Calculated properties

According to r2SCANh, Ag2MgSiS4 (No. 7) has a formation energy of -0.82 eV per atom. When RuSi2 (phase not stated) is measured, the formation enthalpy is -16 kcal/mol, or -0.231 eV/atom (298 K). At the DFT (PBEsol) level, RuSi2 (Cmce) shows a formation energy of -0.61 eV per atom. At the DFT (r2SCAN) level, ThCr2Si2-type LaCo2Si2 shows a formation energy of -0.65 eV per atom. According to r2SCAN+U+rVV10, CrO(PO4) (P4/n) has a formation energy of -2.07 eV per atom. According to DFT (r2SCAN), Hf2N (Pnnm) has a formation energy of -1.38 eV per atom. According to r2SCAN+rVV10, CdZn2Se3 (No. 9) has a formation energy of -0.79 eV per atom. According to DFT (r2SCAN), Ni2BeSi (No. 225) has a formation energy of -0.52 eV per atom. Experiment gives Zn2Te3O8 (C2/c) a formation enthalpy of -1722 kJ/mol, or -1.373 eV/atom (powder, 298.15 K, acid-solution calorimetry in 5 N HCl). At the PBE0 level, Zn2Te3O8 (C2/c) shows a formation energy of -1.18 eV per atom. At the DFT (r2SCAN) level, Na3Ag3W2O6F6 (No. 148) shows a formation energy of -2.21 eV per atom. According to HSEsol, HgGaSbTe (No. 24) has a formation energy of -0.23 eV per atom. According to r2SCAN+rVV10, MgBeSe2 (No. 122) has a formation energy of -1.16 eV per atom. At the r2SCAN+U level, PaVO5 (No. 28) shows a formation energy of -3.15 eV per atom. According to hybrid DFT (HSE06), Cs2Zn3F8 (C2/m) has a formation energy of -2.60 eV per atom. According to r2SCAN+rVV10, Mg3MoO6 (No. 146) has a formation energy of -2.71 eV per atom. According to DFT (r2SCAN), K5Au4Cd4 (No. 87) has a formation energy of -0.24 eV per atom. According to r2SCAN+rVV10, Zr2CuSb3 (P21/m) has a formation energy of -0.54 eV per atom.